1. ScInO3 (scandium indium oxide) (R-3), (11-20) surface plane, 10.7 Å thick layer: r2SCAN meta-GGA E_vac − E_VBM 6.80 eV
2. AlB2P3 (P3m1): GGA-PBEsol (remark: doubtful: the gap is so narrow that the bands may be crossed or inverted) computed minimum direct band gap 1.395 eV
3. In2AlSb2As (Imm2), (010) surface plane, 13.3 Å thick layer: MACE-MPA-0 (machine-learned potential) surface energy per unit area 0.39 J m-2
4. SnSi3O8 (C2/m): HSE06@PBE computed maximum gap around the Fermi energy 5.020 eV, computed ε(lowest unoccupied) − ε(highest occupied) 5.020 eV
5. AlGa2P3 (aluminum gallium phosphide) (Cmc2_1), (100) surface plane, 17.5 Å thick layer: PBE0@PBE computed minimum direct band gap 3.059 eV
6. intermetallic La3Y (P6_3/mmc), (0001) surface plane, 6.0 Å thick layer: GGA-PBE N(E) within ~0.2 eV of E_F 1.903 states/eV per atom
7. rock-salt NaBr (Fm-3m): TPSS isotropic shear modulus μ (Hill approximation) 11.24 GPa, Young's modulus E in the Hill approximation 27.96 GPa, elastic stiffness coefficient c11 37.82 GPa, elastic stiffness coefficient c12 8.36 GPa, elastic stiffness coefficient c44 9.37 GPa, ν_H 0.244; vs expt.: shear modulus 11.58 GPa (NaCl structure, polycrystal, 298 K, Voigt-Reuss-Hill average of single-crystal constants, from single-crystal elastic constants), Young's modulus 29 GPa, C11 40.37 GPa (NaCl type, single crystal, 298 K, adiabatic), C12 10.01 GPa (300 K), C44 9.98 GPa (cubic, single crystal, 300 K), Poisson's ratio 0.26 (cubic, polycrystal, 293 K)
8. InGaAs2 (P3m1), (11-20) surface, 10.5 Å film: HSE03 E_vac − E_VBM 5.29 eV